Simulation summary

ordered Sc0.5Al0.5N in Pmmn, -1.5% [100] uniaxial strain by DFT (r2SCAN) -> lattice constant a 2.961 Å, lattice constant b 4.404 Å, lattice constant c 6.024 Å, density 4.225 g/cm³, mean distance to the nearest neighbour 2.058 Å, shortest distance from N to its first shell of neighbours 2.008 Å
Fe2LaGe2 in I4/mmm, +1.6% [100] uniaxial strain, lateral dimensions fixed by optB86b-vdW -> density of states within about 0.2 eV of the Fermi level 0.741 states/eV per atom
GaAlAg2Sc2 in Amm2 by hybrid DFT (HSE06) (remark: doubtful: the cell and its end members may not have kept one structure) -> energy of mixing from ScAgGa and ScAgAl in the P-6m2 structure -1.680 meV/atom
Cs2MgH4 in I4/mmm, -1.6% uniaxial strain along [100] by hybrid DFT (HSE06) -> lowest optical phonon at the zone centre (negative if imaginary) 60.83 cm⁻¹
Ta2CoAl3 in R-3m by EAM (force field) (remark: doubtful: it relaxed to a cell whose proportions differ from the given one's by over 8%) -> volume 16 Å³/atom
ordered Sn0.9Si0.1 in R3m, biaxially strained by +2% in the (0001) plane by hybrid DFT (HSE06) -> computed band gap 0.0 eV
Ga2SeS in P3m1 by r2SCAN+D3(BJ)-ATM -> computed band gap 1.8 eV
wurtzite zinc telluride in P63mc by PET-OMat-S (machine-learned potential) -> volume 30 Å³/atom; vs experiment: volume 27.59 Å³/atom (diffraction)
ordered AlP0.5As0.5 in C2/m by DFT (LDA) (remark: doubtful) -> mean electron mass 0.18 m_e
CuNaC2 in P4/mmm by hybrid DFT (HSE06) -> energy of formation 0.3 eV/atom
GaInCu2Te2Se2 in P1 by hybrid DFT (HSE06) -> energy of formation -0.5 eV/atom
strontium peroxide (SrO2) in I4/mmm by DSH -> computed band gap 6.8 eV